Computed values

Within DFT-r2SCAN, the (331) surface of FeTiTe (space group F-43m) (no spin) (remark: may be polar) is found to have a γ_surf of 1.8 J/m^2.
Zr5S2 (space group C2/c) was studied in DFT-r2SCAN, where its formation energy equals -1.0 eV atom⁻¹.
monoclinic Lu2V2O7 (space group C2/m) was studied in DFT-HSE06, where its volume per atom equals 14 Å³ per atom.
Within DFT-HSE06, orthorhombic MnV2O5 (space group Cmcm) is found to have a calculated E_gap of 2.3 eV.
Experimentally, C3N3Cl3 (Pmmn) has a volume of 21.63 Å³/atom (diffraction). Within r2SCAN+D4, C3N3Cl3 (space group C2/c) is found to have a volume per atom of 17 Å³ per atom.
tetragonal TaCu3 (space group P4/mmm) was studied in DFT-r2SCAN, where its formation energy equals 0.1 eV atom⁻¹.
Within r2SCAN+U, orthorhombic BaEr2NiO5 (space group Immm) (remark: 4f levels left out) is found to have a calculated E_gap of 2.7 eV.
Within DFT-r2SCAN, tetragonal SrCuF4 (space group I4/mcm) is found to have a compression modulus of 74 GPa.
Within DFT-r2SCAN, tetragonal Cs3Mg2F7 (space group I4/mmm) is found to have a shear elastic modulus of 23 GPa and a tensile modulus of 60 GPa.
Within HSE06+D3, Cd4ZnSe5 (space group R3m) is found to have a volume per atom of 27 Å³ per atom.
A (20-1)-oriented surface of monoclinic Ti2MoC2 (space group C2/m) was studied in DFT-r2SCAN, where its γ_surf equals 1.8 J/m^2.
Within r2SCAN+rVV10, a (110)-oriented surface of orthorhombic HgZn2SeS2 (space group Cmc21) is found to have a γ_surf of 0.5 J/m^2.
Within DFT-HSE06, calcite-type InBO3 (space group R-3c) is found to have a calculated smallest valence-to-conduction band separation at the same k-point of 5.28 eV.
As measured, NiSi2 (Fm-3m) has a volume of 13.17 Å³/atom (diffraction). NiSi2 (space group Fm-3m) was studied in r2SCAN, at 300 K with vibrations, where its mean atomic volume at T = 300 K (r²SCAN, lattice vibrations included) equals 13.17 Å³ per atom.
hexagonal LiCdSb (space group P63/mmc) was studied in DFT-r2SCAN, where its mass density equals 5.39 g cm⁻³, its cohesive energy equals 2.03 eV atom⁻¹ and its Fermi-level density of states equals 0.041 per eV per atom.
Within DFT-r2SCAN, tetragonal AgCuCdSiS4 (space group I-4) is found to have a formation energy of -0.6 eV atom⁻¹.
Within AFQMC on the volume (against r2SCAN+rVV10), orthorhombic Al2S3 (aluminum sulfide) (space group Imm2) is found to have an AFQMC volume correction of -0.2 %.
Sc5GeS5 (space group C2/m) was studied in DFT-r2SCAN, where its formation energy equals -2.0 eV atom⁻¹.
Measurements on CoTiO3 (R-3) find a formation enthalpy of -1208 kJ/mol, or -2.503 eV/atom (298 K, Kubaschewski's thermochemical tables). Within r2SCAN+U, ilmenite cobalt titanate is found to have a formation energy of -2.5 eV atom⁻¹.
BaSrMgTeO6 (space group F-43m) was studied in DFT-HSE06, where its calculated E_gap equals 4.2 eV.
cubic CoGa2O4 (cobalt gallate) (space group Fd-3m) (start: r²SCAN) was studied in spin-polarised G0W0@r2SCAN (with r2SCAN+U's spin-orbit coupling added), where its r2SCAN+G0W0 band gap with SOC equals 3.05 eV, its exchange splitting of the conduction band edge from G0W0 on top of r2SCAN including spin-orbit coupling equals 0.00 eV and its position of the lowest empty d state relative to the CBM from r²SCAN-based G₀W₀ with spin-orbit coupling equals 1.42 eV.
Within r2SCAN+rVV10, rhombohedral MgAl10O16 (space group R3m) is found to have a total magnetic moment per atom of 0.0 μ_B/atom.
hexagonal LiSrP (space group P63/mmc) was studied in DFT-r2SCAN, where its formation energy equals -1.2 eV atom⁻¹.
Within DFT-r2SCAN, cubic CaPd3O4 (space group Pm-3n) is found to have a formation energy of -1.4 eV atom⁻¹.
Within r2SCAN+rVV10, CoSeO4·5H2O (space group P-1) is found to have a shear elastic modulus of 17 GPa and a tensile modulus of 45 GPa.
Within DFT-r2SCAN, tetragonal Ag2Au3 (space group P4/m) is found to have a mean linear thermal expansion coefficient at 300 K within the full quasi-harmonic approximation (r2SCAN) of 21.7 ppm/°C and a percentage of the positive CTE contribution offset by negative-Grüneisen modes at 300 K (r2SCAN) of 0.00 %.
Within derived from r2SCAN and from the RPA on the volume (on r2SCAN's orbitals), orthorhombic SrSbF5 (space group Pbcm) is found to have a decrease in size with the random phase approximation of 1.1 %.
Within diffusion Monte Carlo on cohesion (with LDA's fixed nodes), monoclinic Ba3P2Se8 (space group P21/c) is found to have a DMC atomization energy per atom of 3.83 eV atom⁻¹.
Ti4ON3 (space group Pm-3m) was studied in DFT-r2SCAN, where its shear elastic modulus equals 177 GPa and its tensile modulus equals 440 GPa.
A (01-11)-oriented surface of trigonal Ti3VGa2N2 (space group P3m1) was studied in DFT-r2SCAN, where its γ_surf equals 1.9 J/m^2.
As measured, TiCrIr2B2 (phase not stated) has a saturation moment per atom of 0.0083 μB (2 K, at 5 T). Within DFT-r2SCAN, hexagonal TiCrIr2B2 (space group P-62m) (remark: the magnetic order is undecided) is found to have a total magnetic moment per atom of 0.1 μ_B/atom.
Within DFT-r2SCAN, Mg2Cd3TeS4 (space group P21) is found to have a volume per atom of 26 Å³ per atom.